compound & space group & case & functional & remark & result & expt. \\
\hline
YRhZn & P-62m & - & MS-PBEl & doubtful: it includes the strain energy of another functional's geometry & formation energy -0.69 eV/atom & - \\
ZrV$_7$C$_4$S$_4$ & P$\bar{3}$m1 & mid pair & DFT (LDA) & - & density of states within about 0.4 eV of the Fermi level 0.698 states/eV per atom & - \\
Mg$_2$Pt$_3$Al & Cmmm & (010) slab, 12.3 Å thick film & DFT-PBEsol & - & density of states within about 0.2 eV of the Fermi level 0.367 states/eV per atom & - \\
In2AlNP2 & Imm2 & (010) surface, 9.8 Å film & DFT-r2SCAN & - & electron affinity 4.29 eV & - \\
perovskite SrIrO$_3$ & Pnma & (100) slab, 8.4 Å thick film & r²SCAN+SOC & doubtful: the cells may differ in a second way, such as a distortion that only some of them made, so their differences needn't come from the stated change & work function 4.58 eV & SrIrO3 (orthorhombic perovskite, Pnma): work function = 5.3 eV (film, XPS secondary electron cut-off) \\
Mn$_2$Pt$_5$Zn & - & (100) thin film, t$_{film}$ ≈ 8 Å, surface ∥ parent {110}_cubic, outermost Mn → Cr & DFT-r2SCAN & - & work function 4.65 eV & - \\
Ag$_2$GaS$_3$ & Cc & - & r²SCAN+D4 & - & density of states within about 0.4 eV of the Fermi level 0.507 states/eV per atom & - \\
MgAgSn & F$\bar{4}$3m & (110) slab, 13.7 Å thick film & DFT-PBEsol & - & work function 4.28 eV & - \\
C14 Laves phase YbCd$_2$ & - & (10$\bar{1}$0) slab, 10.2 Å thick film & DFT-r2SCAN & - & surface energy 0.83 J/m2 & - \\
Mg$_2$Cd$_3$HgS$_6$ & Cm & $\mathrm{As_{S}}$ (next to 3 Cd and 1 Mg), on 1 of 18 sublattice sites & BEEF-vdW & doubtful: it includes the strain energy of another functional's geometry & substitution energy 2.63 eV & - \\
Sn$_3$Ge$_3$STe$_5$ & P1 & neutral $\mathrm{Va_{Ge}}$ (next to 2 S and 4 Te), calculated in a cell of 24 atoms & TASK & - & calculated widest gap near the Fermi level 0.447 eV; calculated gap between filled and empty levels 0.000 eV & - \\
Ba$_3$Hf$_3$As$_5$P & Cm & - & DFT (LDA) & doubtful: it includes the strain energy of another functional's geometry & formation energy -1.08 eV/atom & - \\
Sc$_3$RhNi$_2$Sn$_3$ & P$\bar{6}$2m & - & PET-OMat-S (machine-learned potential) & without LO-TO splitting & highest zone-center phonon frequency 241 cm-1 & - \\
MoVS$_4$ & - & 2D sheet & DFT-PBEsol & - & density of states within about 0.4 eV of the Fermi level 0.540 states/eV per atom & - \\
NbMn$_4$P$_2$ & P4$_2$/mnm & - & PET-OMat-S (machine-learned potential) & - & elastic constant C44 133.5 GPa; Poisson's ratio (Hill average) 0.266; longitudinal speed of sound in a polycrystal 6.984 km/s; transverse speed of sound in a polycrystal 3.945 km/s; elastic Debye temperature 570.3 K & - \\
Cs2ZnPo2 & C2/c & Ba substituting for Cs, 1 in 12 & DFT (LDA) & - & calculated widest gap near the Fermi level 1.075 eV; calculated gap between filled and empty levels 0.000 eV & - \\
Ba$_2$Sn$_3$O$_8$ & C2/m & - & HSE06+BSE & - & binding energy of the lowest direct exciton 0.675 eV; reflectance at 589 nm 10.72 %; refractive index at 589 nm 1.974 & - \\
TiW$_4$ & I4/m & (110) slab, 10.0 Å thick film & r²SCAN+rVV10 & - & work function 4.16 eV & - \\
GeSi3 & P3m1 & B substituting for Si (site 3 of 6), 1 in 24 & DFT-r2SCAN & - & lattice constant a 3.826 Å; lattice constant c 12.69 Å; mean distance from the doped site to its 4 nearest neighbours 2.106 Å; change in volume per atom -2.821 % & - \\
palladium(IV) fluoride & Cmce & 2D sheet, 2 monolayers & HISS & doubtful & calculated smallest direct gap 1.789 eV & - \\
HfPt$_2$Se$_4$S$_2$ & P1 & - & rev-vdW-DF2 & doubtful: the cells may differ in a second way, such as a distortion that only some of them made, so their differences needn't come from the stated change & calculated band gap 0.46 eV & - \\
InGa3N4 & I-42m & (100) surface, 6.9 Å film & r²SCAN+rVV10 & - & ionization energy 5.08 eV & - \\
YSc$_4$In$_2$N$_7$ & C2/m & $\mathrm{Lu_{Sc}}$ (site 1 of 2), 8.33% Lu substitution & DFT-PBEsol & - & calculated widest gap near the Fermi level 0.835 eV; calculated gap between filled and empty levels 0.835 eV & - \\
RuIr$_6$Ni & P4/mmm & neutral $\mathrm{Ir_{Ni}}$, calculated in a cell of 32 atoms & DFT-HSE06 & - & density of states within about 0.4 eV of the Fermi level 0.728 states/eV per atom & - \\